Simulation summary

DFT (PBE) run on KRb3Ni2O4 (Amm2, #38), biaxially strained by +2.4% in the (001) plane finished: longest O bond length in the first coordination shell = 1.702 Å, strain perpendicular to the (001) plane = -1.107 %
DFT (PBE) run on LaTiO2S (P4/mmm, #123), pressurized to 4 GPa finished: atomic volume = 15 A^3/atom
LAK run on HfWN2 (C2/m) finished: density of electronic states g(E) within roughly 0.4 eV on either side of the Fermi level = 0.296 states/eV per atom
DFT (PBE) run on TiAl3-type TaGa3, pressurized to 3 GPa (remark: doubtful) finished: Drude plasma energy ħω_p averaged over directions = 2.591 eV, ab-plane unscreened plasma frequency = 2.591 eV, Drude plasma energy ħω_p along the c axis = 2.591 eV, ρ_0λ within the basal plane = 41.51 10⁻¹⁶ Ω m²
PET-OMat-S (machine-learned potential) run on Fe3PdNi2 (C2/m, #12) finished: bulk modulus B_0 = 157 GPa
DFT (r2SCAN) run on TiSi2O6 (C222, #21) (remark: doubtful) finished: effective mass of electrons = 3.61 m₀
DFT (PBE) run on BaSrRu2O6 (Amm2, #38) finished: formation energy = -1.7 eV atom⁻¹
rigid-ion Morse (force field) run on Ca2TiZrO6 (P4/mcc, #124) (remark: without LO-TO splitting) finished: ω_max(Γ) = 1020 cm⁻¹
PET-MAD-S 1.6 (machine-learned potential) run on Au2In (Amm2, #38), biaxially strained by +3% in the (001) plane finished: atomic volume = 20 A^3/atom
EAM (force field) run on Mo2PtAg (Pmm2, #25), ε_[001] = -1%, uniaxial finished: atomic volume = 17 A^3/atom
PBE+D3(BJ) run on AlSb (F-43m), +1% uniaxial strain along [111] (remark: doubtful: the k-points may have missed a band edge, or a crossing of bands) finished: calculated band gap = 1.2 eV; vs experiment: unstrained AlSb (F-43m): band gap = 1.6 eV (300 K)
DFT (PBEsol) run on tetragonal ZrOS, ε_[110] = +2%, uniaxial finished: m_h* (harmonic average over directions) = 0.477 m₀, E(ε) − E(0) = 4.070 meV per atom, uniaxial tensile stress (negative in compression) = 4.915 GPa
PET-MAD-S 1.6 (machine-learned potential) run on Sc2CN (P4/mmm) finished: atomic volume = 12 A^3/atom
DFT (r2SCAN) run on rhombohedral Sb (R-3m, #166), ε_[11-20] = +1.5%, uniaxial finished: atomic volume = 32 A^3/atom; vs experiment: unstrained Sb (R-3m): volume = 30.14 Å³/atom (diffraction)
DFT (r2SCAN) run on MgP2SnS6, 2D slab finished: m_h* (harmonic average over directions) = 0.840 m₀
GFN1-xTB (tight binding) run on TiO2(B) (C2/m), -1% biaxial strain in the (001) plane finished: E(ε) − E(0) = 2.050 meV per atom, mean in-plane stress (negative in compression) = -3.153 GPa